## rhombohedral GaInO3 in R3c
AM05 results
average volume per atom: 11.2 Å³ per atom
experimental value: GaInO3 (P63/mmc): volume 11.42 Å³/atom (diffraction)

## elpasolite Cs2LiLaCl6 in Fm-3m, +2.25% shear strain between [001] and [110]
r²SCAN results
ε(0): 10.0

## rhombohedral ordered ScAl0.5Ga0.5O3 in R3, on the lattice of V2AlGaO6
r²SCAN results
computed minimum direct band gap: 5.364 eV

## trigonal Al2NP in P3m1, +2.25% shear strain between [0001] and [1-100]
LDA results
computed band gap: 0.00 eV

## BaCaRu2O6 in I-42m, on the lattice of SrCaRu2O6
r²SCAN results
computed band gap: 0.00 eV

## orthorhombic CoCu3 in Cmmm
LAK results
magnetization M: 0.47 μ_B/atom

## Cd3Hg3Zn2Se8 in Cmm2, +2.4% biaxial strain in the (001) plane
r²SCAN results
remark: without LO-TO splitting
highest phonon wavenumber at q = 0 (without LO–TO splitting): 199 cm-1

## rhombohedral Li2NbOsO6 in R3
SevenNet-0 (machine-learned potential) results
average volume per atom: 10.7 Å³ per atom

## MoReSe4, sheet, +0.5% biaxial strain in its plane
PET-OMAD-S (machine-learned potential) results
elastic strain energy: 0.628 meV per atom
average in-plane stress (tensile positive): 0.654 N/m

## Ni3Au3Sn2 in Pmm2
PBE results
mean density of states in a window of roughly ±0.2 eV centred on E_F: 0.616 states/eV per atom

## hexagonal NbC2 (niobium dicarbide) in P6/mmm
PBEsol results
average volume per atom: 8.7 Å³ per atom

## hexagonal ordered Hf0.5Ti0.5N in P-6m2
PBE results
mean density of states in a window of roughly ±0.2 eV centred on E_F: 0.281 states/eV per atom
mean Fermi velocity ⟨v_F⟩: 4.024 10⁵ m/s

## cubic KBaPbNbO6 in F-43m
MACE-MPA-0 (machine-learned potential) results
heat of formation: -2.23 eV/atom

## fcc indium metal
PBE results
average volume per atom: 27.3 Å³ per atom
experimental value: In (I4/mmm): volume 26.02 Å³/atom (diffraction)

## hexagonal HfWN2 in P-6
r²SCAN results
theoretical density: 14.08 g/cm^3
mean nearest-neighbour (NN) spacing: 2.091 Å
cell length a: 5.231 Å
lattice parameter c: 5.827 Å
Hf-site bond distance averaged over the first neighbor shell: 2.185 Å

## NiAg in P-6m2
PET-OMat-S (machine-learned potential) results
heat of formation: 0.28 eV/atom

## AlYO3 in P3m1
MS2 results
CBM effective mass: 0.38 mₑ

## trigonal CsAu3S2 in P-3m1
PBEsol results
elastic tensor component C13: 8.97 GPa
elastic tensor component C33: 10.86 GPa
elastic tensor component C44: 7.75 GPa
VRH Poisson's ratio: 0.299
polycrystalline longitudinal sound velocity: 1.592 km s⁻¹
polycrystalline transverse sound velocity: 0.853 km s⁻¹

## B1 tantalum monocarbide, -1.5% uniaxial strain along [111]
PBEsol results
density of states at the Fermi level: 0.315 states/eV per atom
mean Fermi velocity ⟨v_F⟩: 9.587 10⁵ m/s
elastic strain energy: 3.267 meV per atom
uniaxial stress (+ tensile, − compressive): -6.583 GPa

## tetragonal ordered CdS0.5Se0.5 in P-4m2, -2% uniaxial strain along [100]
PBEsol+D3 results
average volume per atom: 25.9 Å³ per atom

## AuLi2AsO4 in P-42m
SevenNet-l3i5 (machine-learned potential) results
remark: without LO-TO splitting
highest phonon wavenumber at q = 0 (without LO–TO splitting): 701 cm-1

## tetragonal TaNbO5 in I4mm, at 6 GPa
PBEsol results
computed minimum direct band gap: 1.402 eV

## CsCl-type caesium hydride in Pm-3m
PBEsol results
average volume per atom: 25.7 Å³ per atom
experimental value: CsH (Fm-3m): volume 32.40 Å³/atom (diffraction)

## monoclinic BaHfGe2Cl in Cc, -2.4% uniaxial strain along [100]
PBEsol results
mean density of states in a window of roughly ±0.2 eV centred on E_F: 0.472 states/eV per atom
elastic strain energy: 2.954 meV per atom
uniaxial stress (+ tensile, − compressive): -1.234 GPa